Calculated properties

Calculations on Fe$_{2}$VS$_{4}$ [Cm] with BLYP (remark: doubtful: a missing or small moment may come from starting with too little spin, or none) yield a volume per atom of 15.2 A^3/atom.
Calculations on Ca2PtCuAl4 [Pm] with PET-OMat-S (machine-learned potential) yield a volume per atom of 19.7 A^3/atom.
With SevenNet-0 (machine-learned potential), we obtain for Mg2SnGeO6 [C2/m] a volume per atom of 10.4 A^3/atom.
With r²SCAN, we obtain for Fr$_{3}$HF$_{2}$ [P$\bar{3}$m1] a volume per atom of 30.7 A^3/atom.
With r²SCAN, we obtain for ordered ZnSe$_{0.2}$Te$_{0.8}$ [I$\bar{4}$] a volume per atom of 27.3 A^3/atom.
Calculations on cotunnite-type MnF2 [Pnma] with MACE-MPA-0 (machine-learned potential) (remark: not the ground state) yield a volume per atom of 11.9 A^3/atom. Experiment gives MnF2 (P42/mnm) a volume of 13.10 Å³/atom (diffraction).
With PET-OMAD-S (machine-learned potential), we obtain for Sn$_{3}$PbTe$_{4}$ [Cmmm] a volume per atom of 31.6 A^3/atom.
With MACE-MPA-0 (machine-learned potential), we obtain for TiNbPd14 [Cmmm] a volume per atom of 15.4 A^3/atom.
Calculations on Co$_{3}$Mo$_{4}$ [P6/mmm] with HISS yield a volume per atom of 12.8 A^3/atom.
With HSE06, we obtain for Ba4CrCuF12 [C2/m] a volume per atom of 16.2 A^3/atom.
With LDA, we obtain for Pb$_{2}$SnCd$_{3}$As$_{3}$Sb$_{3}$ [Cm] a volume per atom of 31.2 A^3/atom.
With LDA, we obtain for HgCu$_{2}$SiS$_{4}$ [I$\bar{4}$2m] a volume per atom of 18.3 A^3/atom.
With PBEsol, we obtain for CoCrP [Pnma] a volume per atom of 10.7 A^3/atom.
With r²SCAN, we obtain for ordered Cd$_{0.75}$Hg$_{0.25}$Te [Amm2] a volume per atom of 37.0 A^3/atom.
Calculations on Zn$_{40}$Fe$_{4}$TiZr [F$\bar{4}$3m] with r²SCAN yield a volume per atom of 13.9 A^3/atom.
With PET-OMAD-S (machine-learned potential), we obtain for CuAg$_{9}$ [P4/m] a volume per atom of 16.1 A^3/atom.
Calculations on La$_{2}$I$_{5}$ [P2$_{1}$/m] with PBEsol yield a volume per atom of 38.1 A^3/atom. As measured, it has a volume of 39.52 Å³/atom (293 K, diffraction).
With HSE06+D3, we obtain for ordered SnS$_{1.5}$Se$_{0.5}$ [C2/m] a volume per atom of 24.3 A^3/atom.
Calculations on Au$_{2}$BaF$_{12}$ [P$\bar{4}$m2] with vdW-DF-cx yield a volume per atom of 16.3 A^3/atom.
With r²SCAN, we obtain for Al$_{4}$Ba$_{4}$P$_{4}$ON [Cmmm] a volume per atom of 24.5 A^3/atom.
Calculations on AgAuNi6In2 [Cm] with PBEsol yield a volume per atom of 13.6 A^3/atom.
With PBEsol, we obtain for AuCuNiPt$_{3}$Co$_{2}$ [P$\bar{1}$] a volume per atom of 13.3 A^3/atom.
Calculations on ordered Cd$_{0.25}$Hg$_{0.75}$O [Pm] with r2SCAN+D3(BJ) yield a volume per atom of 15.3 A^3/atom.
Calculations on SnInPd$_{6}$ [P$\bar{6}$m2] with PBEsol yield a volume per atom of 15.7 A^3/atom.
Calculations on Ba₄SSeTe₂ [Pmm2, orthorhombic] with PET-OMAD-S (machine-learned potential) yield a volume per atom of 37.7 A^3/atom.
With r2SCAN+rVV10, we obtain for RuCrMo$_{2}$N$_{4}$ [P3m1] a volume per atom of 9.4 A^3/atom.
With r2SCAN+D3(BJ), we obtain for InSb$_{5}$Se$_{4}$Te$_{5}$ [Cm] a volume per atom of 30.3 A^3/atom.
Calculations on Co$_{7}$Ti$_{6}$ [R$\bar{3}$m] with MEAM (force field) yield a volume per atom of 12.9 A^3/atom.
With r2SCAN+rVV10, we obtain for MnHf$_{4}$ [I4/m] a volume per atom of 19.4 A^3/atom.
With r²SCAN, we obtain for Ag$_{3}$CuSc$_{4}$O$_{8}$ [Imm2] a volume per atom of 13.6 A^3/atom.
With PBE0-1/3, we obtain for SnMgCs$_{2}$S$_{4}$ [I$\bar{4}$2m] a volume per atom of 30.1 A^3/atom.
With PET-OMat-S (machine-learned potential), we obtain for GaAlB2P4 [Cm] a volume per atom of 15.9 A^3/atom.